Computed values

| crystal | space group | system | method | remark | result | lab value |
|---|---|---|---|---|---|---|
| tetragonal Sr3BaCl4I4 | I4mm | - | SevenNet-0 (machine-learned potential) | - | heat of formation -2.2 eV per atom | - |
| tetragonal GaAg2BS4 | I-4 | - | r2SCAN | - | ε(0) 9 | - |
| SrAlN | P4/nmm | - | HSE12s | without LO-TO splitting | highest-frequency Γ mode without LO–TO splitting 841 1/cm | - |
| tetragonal IrBaGe | P4/nmm | +3% biaxial strain in the (001) plane | HSE06 | doubtful: it relaxed to a cell whose proportions differ from the given one's by over 8% | D(E) averaged from about 0.2 eV below to about 0.2 eV above E_F 0.635 states/eV per atom; ΔE vs. the undeformed cell 22.32 meV per atom; average in-plane stress (tensile positive) 3.879 GPa | - |
| ZrHf2Ru | P4mm | - | PET-OMAD-S (machine-learned potential) | - | Hill-averaged shear modulus G_H 55.54 GPa; Young's modulus (Voigt–Reuss–Hill average) 144.2 GPa; elastic constant C11 220.0 GPa; elastic constant C12 75.22 GPa; elastic constant C13 84.04 GPa; elastic constant C33 155.9 GPa | - |
| rhombohedral CsSbI6 | R-3m | - | PET-OMat-S (machine-learned potential) | without LO-TO splitting | highest-frequency Γ mode without LO–TO splitting 123 1/cm | - |
| rhombohedral Rh4SiP | R-3m | - | HSE06 | - | lowest zone-centre optic mode frequency (negative when imaginary) 151.0 1/cm | - |
| TiNiIrSn | I-4m2 | - | PBEsol | - | cell volume per atom 15 A^3/atom | - |
| hexagonal Al3BP4 | P6_3mc | - | r2SCAN | - | highest zone-center phonon frequency of the computed cell 642.2 1/cm; E_mix (ref. BP and AlP, both P63mc) 139.0 meV per atom | - |
| half-Heusler CdNaAs | - | - | SOGGA | without LO-TO splitting | highest-frequency Γ mode without LO–TO splitting 209 1/cm | - |
| HgHfO3 | R-3c | - | r2SCAN | - | electron effective mass m* 0.38 m0 | - |
| orthorhombic GaAlPdRu | Pmmm | on the lattice of RuPdZnGa | HISS | - | theoretical band gap 0.0 eV | - |
| Ga2InAsSb2 | Imm2 | - | r2SCAN-L | - | theoretical band gap 0.0 eV | - |
| hexagonal InAl2P3 | P6_322 | - | LDA | - | lowest zone-centre optic mode frequency (negative when imaginary) 54.09 1/cm | - |
| tetragonal TaPO5 | P4/nmm | at 10 GPa | PET-OMAD-S (machine-learned potential) | - | cell volume per atom 11 A^3/atom | TaPO5 (P21/c) at ambient pressure: volume = 14.08 Å³/atom (diffraction) |
| tetragonal Al2SSe2 | I4_1md | - | PBEsol+D3 | - | theoretical band gap 2.5 eV | - |
| tetragonal InCa4 | I4/m | - | HSE06 | - | theoretical band gap 0.0 eV | - |
| tetragonal ordered Sn0.1Ge0.3Si0.6 | I-4m2 | -2% uniaxial strain along [110] | HSE06 | - | cell volume per atom 22 A^3/atom | - |
| tetragonal ZrTl2Br5I | I4mm | on the lattice of Cs2ZrBr5I | HSE06 | without LO-TO splitting | highest-frequency Γ mode without LO–TO splitting 220 1/cm | - |
| monoclinic Au2RbK2CsP2 | Pm | +2% biaxial strain in the (001) plane | PET-MAD-S 1.6 (machine-learned potential) | - | cell volume per atom 31 A^3/atom | - |
| TiPdP | P-62m | - | PBEsol | - | lowest zone-centre optic mode frequency (negative when imaginary) 122.1 1/cm; phonon-limited basal-plane resistivity at 300 K 131.3 μΩ cm; c-axis electron-phonon resistivity at 300 K 102.8 μΩ cm; e-ph coupling constant 0.732; mean free path of electrons at 300 K 1.667 nm | - |
| MgZn4Se5 | I-4m2 | - | r2SCAN | - | heat of formation -1.0 eV per atom | - |
| trigonal Ga5InP5Sb | P3m1 | -1.2% biaxial strain in the (0001) plane | SevenNet-0 (machine-learned potential) | - | cell volume per atom 23 A^3/atom | - |
| trigonal WNbS2Te2 | P3m1 | - | LDA | doubtful: it includes the strain energy of another functional's geometry | heat of formation -0.6 eV per atom | - |